First-principles data

Crystal	Symmetry	Case	Method	Remark	Result	experiment
NiPbNa2O4	C2/c	temperature: 300	Boltzmann equation in the hybrid HSE06	without scattering by spins	mean lattice thermal conductivity at 300 K by the Boltzmann equation in HSE06 3.56 W/(m K); lattice thermal conductivity in its worst direction at 300 K by the Boltzmann equation in HSE06 2.80 W/(m K); ratio of the best direction's lattice thermal conductivity to the worst's at 300 K by the Boltzmann equation in HSE06 1.72	-
Ni2CrWO8	Pmmn	(101) surface	r²SCAN	-	surface energy 0.57 J/m2	-
Nb3Al6Ga5ZnO24	Cm	-	HSE06	-	computed band gap 1.84 eV	-
MoHfKCsN4	P213	temperature: 300	r²SCAN	-	lattice thermal conductivity in its best direction at 300 K by the Boltzmann equation in r2SCAN 1.12 W/(m K); mean lattice thermal conductivity with one isotope of each element at 300 K by the Boltzmann equation in r2SCAN 1.12 W/(m K); share of the heat-carrying phonons' scattering that is by four-phonon collisions at 300 K by the Boltzmann equation in r2SCAN 16.2 %; free path beyond which half of the heat is carried at 300 K by the Boltzmann equation in r2SCAN 12.8 nm; lattice thermal conductivity along a at 300 K by the Boltzmann equation in r2SCAN 1.12 W/(m K); lattice thermal conductivity along b at 300 K by the Boltzmann equation in r2SCAN 1.12 W/(m K)	-
WHo6O12	R-3	-	r²SCAN	4f moments left out	magnetic moment 0.00 μB/atom	-
HfZnLuN3	R3m	temperature: 300	Boltzmann equation in r2SCAN+rVV10	-	mean lattice thermal conductivity in r2SCAN with dispersion forces at 300 K 12.7 W/(m K); lattice thermal conductivity in its worst direction at 300 K by the Boltzmann equation in r2SCAN 9.33 W/(m K); ratio of the best direction's lattice thermal conductivity to the worst's at 300 K by the Boltzmann equation in r2SCAN 1.54; mean width of the phonons, as a share of their frequency, at 300 K by the Boltzmann equation in r2SCAN 1.80 %; share of the lattice thermal conductivity that is tunnelling between modes at 300 K by the Boltzmann equation in r2SCAN 2.00 %	-
Ga12NiMg4	Im-3m	-	r²SCAN	-	volume 17.2 Å³/atom	-
2H-silver cobaltite	P63/mmc	temperature: 300	r2SCAN+U	-	lattice thermal conductivity in its best direction at 300 K by the Boltzmann equation in r2SCAN+U 99.73 W/(m K); mean lattice thermal conductivity with one isotope of each element at 300 K by the Boltzmann equation in r2SCAN+U 82.83 W/(m K); share of the heat-carrying phonons' scattering that is by four-phonon collisions at 300 K by the Boltzmann equation in r2SCAN+U 9.2 %; free path beyond which half of the heat is carried at 300 K by the Boltzmann equation in r2SCAN+U 101.6 nm; lattice thermal conductivity along a at 300 K by the Boltzmann equation in r2SCAN+U 99.73 W/(m K); lattice thermal conductivity along b at 300 K by the Boltzmann equation in r2SCAN+U 99.73 W/(m K)	-
AlZnON	R3m	temperature: 300, grain: 2	Boltzmann equation in r2SCAN	-	mean lattice thermal conductivity at 300 K by the Boltzmann equation in r2SCAN 49.12 W/(m K); lattice thermal conductivity in its worst direction at 300 K by the Boltzmann equation in r2SCAN 42.45 W/(m K); ratio of the best direction's lattice thermal conductivity to the worst's at 300 K by the Boltzmann equation in r2SCAN 1.24; mean width of the phonons, as a share of their frequency, at 300 K by the Boltzmann equation in r2SCAN 0.59 %; share of the lattice thermal conductivity that is tunnelling between modes at 300 K by the Boltzmann equation in r2SCAN 0.45 %; mean lattice thermal conductivity in grains of 2 nm at 300 K by the Boltzmann equation in r2SCAN 2.87 W/(m K)	-
PbNaAt3	Imm2	-	r2SCAN+rVV10	-	formation energy -0.81 eV/atom	-
ordered K0.25Na0.75TaSi2O7	P1	-	r²SCAN	-	volume 12.8 Å³/atom	-
Cu3Ti-type SnCu3	-	-	r²SCAN	-	shear modulus 45 GPa; Young's modulus 121 GPa	shear modulus = 46.7 GPa (ultrasonic pulse-echo), Young's modulus = 108.3 GPa (293 K, static compression test)
BiRuTa	F-43m	-	r2SCAN+rVV10	-	magnetic moment 0.00 μB/atom	-
SnZn2As2Se	I-4m2	temperature: 300	Boltzmann equation in PET-MAD, on a structure that the potential relaxed and DFT didn't	-	mean lattice thermal conductivity at 300 K by the Boltzmann equation in a learned potential 14.81 W/(m K); lattice thermal conductivity in its best direction at 300 K by the Boltzmann equation in a learned potential 16.62 W/(m K); lattice thermal conductivity in its worst direction at 300 K by the Boltzmann equation in a learned potential 11.19 W/(m K); ratio of the best direction's lattice thermal conductivity to the worst's at 300 K by the Boltzmann equation in a learned potential 1.49; mean lattice thermal conductivity with one isotope of each element at 300 K by the Boltzmann equation in a learned potential 15.34 W/(m K); mean width of the phonons, as a share of their frequency, at 300 K by the Boltzmann equation in a learned potential 0.92 %	-
ordered Ga0.5Al1.5O3	Cm	-	HSE06	-	magnetic moment 0.00 μB/atom	-
YSc2Au3Sb4	I-42d	temperature: 300	r2SCAN+rVV10	-	lattice thermal conductivity along c at 300 K by the Boltzmann equation in r2SCAN 1.01 W/(m K)	-
LiAl2TaN4	Pmn21	-	r²SCAN	-	density 5.40 g/cm³; energy above competing phases 89 meV/atom; cohesive energy 5.85 eV/atom	-
Na3TaO4 (sodium orthotantalate)	C2/c	-	r2SCAN+rVV10	-	formation energy -2.55 eV/atom	-
InP4N6	C2/m	-	r²SCAN	-	density 3.08 g/cm³; energy above competing phases 100 meV/atom; cohesive energy 4.43 eV/atom	-
As2Se2S	P21	-	r2SCAN+rVV10	-	magnetic moment 0.00 μB/atom	-
Ca2V3O8	C2/m	-	r2SCAN+U	the magnetic order is undecided	magnetic moment 0.23 μB/atom	-
Zn4B6O12S	I-43m	-	r²SCAN	-	share of the heat-carrying phonons' scattering that is by four-phonon collisions at 300 K by the Boltzmann equation in r2SCAN 6.2 %	-
Cu4PbSrO4	P-1	temperature: 300	r2SCAN+U	-	lattice thermal conductivity along c at 300 K by the Boltzmann equation in r2SCAN+U 1.03 W/(m K)	-
ScAsS	Pnma	(0 0 1) face	r²SCAN	may be polar	surface energy 0.59 J/m2	-